Simulation summary

Task: estimate the DFT (r2SCAN) result for Sr5CoSn3O12 in Cm.
Answer: magnetization M 0.1 Bohr magnetons per atom

Task: estimate the PBE+U result for Li2FeCo3O8 in R3m.
Answer: mean density of states in a window of roughly ±0.4 eV centred on EF 0.311 states/eV per atom, spin polarisation near the Fermi level 94.75 % and maximum spin magnetic moment on a single atom 4.013 μ_B

Q: What does DFT (PBE) give for WMoO6 in P4/n (remark: doubtful)?
A: The electron effective mass m* is 0.24 m_e.

Q: What does DFT (PBEsol) give for Ca3SiS in Pm-3m (remark: doubtful: the gap is so narrow that the bands may be crossed or inverted)?
A: The computed smallest valence-to-conduction band gap at the same k-point is 0.090 eV.

Task: estimate the SevenNet-l3i5+D3(BJ) (machine-learned potential) result for Ba2SnTiO6 in Fm-3m.
Answer: E_f -2.8 eV/atom

Task: estimate the PET-OMat-S (machine-learned potential) result for InGaAl2Sb4 in Cm (-0.5% strain applied along the [001] axis).
Answer: mean atomic volume 32 Å³/atom

Q: What does DFT (PBEsol) give for Pd3Au3Sn2 in Amm2?
A: The density is 14.03 g/cm³, the average nearest-neighbor distance is 2.807 angstrom, the unit-cell parameter a is 4.682 angstrom, the lattice parameter b is 5.905 angstrom and the Pd-site bond distance averaged over the first neighbor shell is 2.857 angstrom.

Q: What does DFT (PBE) give for ScInN2 in C2/m (+2.4% uniaxial strain along [001], other dimensions held)?
A: The computed smallest valence-to-conduction band gap at the same k-point is 1.308 eV.

Q: What does DFT (PBEsol) give for Cr3AlB4 in Pmmm (-1.5% strain applied along the [010] axis)?
A: The first-shell B bond distance (max.) is 1.732 angstrom and the average strain perpendicular to the loading direction is 0.344 %.

Q: What does EAM (force field) give for CoPt2Ni in P3m1 (-1.5% equibiaxial strain in (0001))?
A: The mean atomic volume is 13 Å³/atom.

Task: estimate the DFT (PBEsol) result for MgInAlO4 in R3m (-1.2% strain applied along the [0001] axis).
Answer: computed smallest valence-to-conduction band gap at the same k-point 2.815 eV

Task: estimate the DFT (LDA) result for Mn3SnC in Pm-3m.
Answer: mean density of states in a window of roughly ±0.2 eV centred on EF 0.830 states/eV per atom, spin polarisation near the Fermi level -36.92 % and maximum spin magnetic moment on a single atom 0.969 μ_B
In experiments on it, the ordered moment is 2.4 μB (cubic antiperovskite, powder, for Mn, neutron diffraction).